{"compound": "Ta3Nb3In2", "space_group": "I4mm, #107", "method": "GGA-PBEsol", "DOS near EF (about ±0.4 eV) [states/eV per atom]": 0.628, "Voigt–Reuss–Hill shear modulus [GPa]": 71.50, "isotropic Young's modulus in the Voigt–Reuss–Hill (VRH) scheme [GPa]": 187.1, "maximum zone-centre vibrational frequency of the computational cell [1/cm]": 211.5, "excess enthalpy over a mechanical mixture of P4/mmm Ta3In and P4/mmm Nb3In [meV per atom]": -9.412, "VRH Poisson's ratio": 0.308}
{"compound": "CaCu2Al", "space_group": "P63/mmc, #194", "system": "neutral vacant copper site (Va_{Cu}), 32-atom simulation cell, with respect to the elemental phases", "method": "r²SCAN", "defect formation energy [eV]": 0.97}
{"compound": "V", "space_group": "Im-3m", "measured": "volume = 13.86 Å³/atom (diffraction)", "method": "GGA-PBEsol", "atomic volume [Å3/atom]": 13.0}
{"compound": "In2Al2BP5", "space_group": "Cm, #8", "method": "HSE", "mean nearest-neighbour distance of P [Å]": 2.172}
{"compound": "Sr4Cd2Bi3Sb", "space_group": "Cm, #8", "method": "HSE", "E_f [eV atom⁻¹]": -0.87}
{"compound": "W3VS7Te", "space_group": "P3m1, #156", "system": "neutral vacant sulfur site (Va_{S}) (site 4 of 7), simulation box of 36 atoms", "method": "HSE06+D3(BJ)", "DOS near EF (about ±0.4 eV) [states/eV per atom]": 0.050, "spin polarisation of the electronic states near the Fermi level [%]": -28.41, "net spin magnetic moment per cell [Bohr magnetons]": 2.997, "largest atomic spin magnetic moment [Bohr magnetons]": 1.024}
{"compound": "Cr2Rh3Pt4", "space_group": "C2/m, #12", "method": "r²SCAN", "remark": "not the ground state; doubtful", "atomic volume [Å3/atom]": 14.4}
{"compound": "TaAu5", "space_group": "P4/mmm, #123", "system": "neutral vacant gold site (Va_{Au}) (site 3 of 3), supercell size: 24 atoms, chemical potential limit: Au-rich", "method": "r2SCAN-L", "remark": "doubtful: it includes the strain energy of another functional's geometry", "defect formation energy [eV]": 1.42}